Computed values

formula	space group	system	theory	remark	result	measured
ordered W0.5Mo0.5Se2	-	ultrathin sheet, biaxially strained in plane by +0.5%	PBE+SOC	-	effective mass of electrons 0.46 m_0	-
Cd4S3Se	P3m1	at 3 GPa	HSE06@PBE	-	calculated minimum direct energy gap 1.743 eV	-
Ge1 O6 Si2	C222	-0.8% strain applied along the [001] axis	DFT (PBE)	-	cell volume per atom 14.9 Å^3/atom	-
ordered Ga0.75Al0.25N	P3m1	biaxially strained by +3% in the (0001) plane	DFT (PBEsol)	-	strain energy 25.46 meV atom⁻¹; avg. in-plane stress (+ = tension) 11.60 GPa	-
PtCoNi6	P4/mmm	-	PET-OMat-S (machine-learned potential)	-	bulk modulus K 203 GPa	-
ordered Hf0.5Zr0.5S2	-	ultrathin sheet	HSE06@PBE	-	calculated band gap 2.18 eV	-
As4 Os1 Ru1	P2/m	-1.5% strain applied along the [001] axis	hybrid DFT (HSE06)	doubtful: the step to a band edge, which was taken from another method's bands, may not hold here	calculated band gap 1.13 eV	-
ordered Mg0.5Zn0.5Se	P-4m2	-	PET-OMAD-S (machine-learned potential)	-	cell volume per atom 24.2 Å^3/atom	-
bismuth antimonide	Fm-3m	-	rSCAN	-	average Fermi velocity 7.033 10⁵ m/s	-
Ba2 O6 Ta1 Ti1	P4/mmm	+0.8% strain applied along the [001] axis	DFT (r2SCAN)	-	a 4.045 Å; lattice parameter c 8.187 Å; volumetric mass density 7.433 g cm⁻³; average nearest-neighbor distance 2.175 Å; shortest O nearest-neighbour distance 2.014 Å; maximum first-shell bond length around oxygen 2.079 Å	-
platinum(IV) sulfide	-	ultrathin sheet	HSE06@PBE	-	EA 4.34 eV	-
hafnium orthosilicate	P2	-	MACE-MPA-0+D3(BJ) (machine-learned potential)	-	cell volume per atom 15.2 Å^3/atom	HfSiO4 (I41/amd): volume 10.73 Å³/atom (diffraction)
orthorhombic NiGe	Pnma	-1% biaxial strain in the (001) plane	DFT (PBE)	-	electronic DOS in a window of about ±0.2 eV centered on the Fermi energy 0.310 states/eV per atom; avg. in-plane stress (+ = tension) -2.426 GPa	-
Ga1 Nb1 Se4	P2/m	lattice parameters set to GaNbS4 values	DFT (PBEsol)	-	calculated band gap 0.00 eV	-
As1 Cd2 P1 Sr1	P4mm	-	DFT (PBEsol)	doubtful	mh* (harmonic average over directions) 0.383 m_0	-
gamma titanium aluminide	-	biaxially strained by +2.4% in the (100) plane	DFT (PBEsol)	without LO-TO splitting	maximum zone-center phonon frequency (no LO-TO splitting) 285 cm-1	-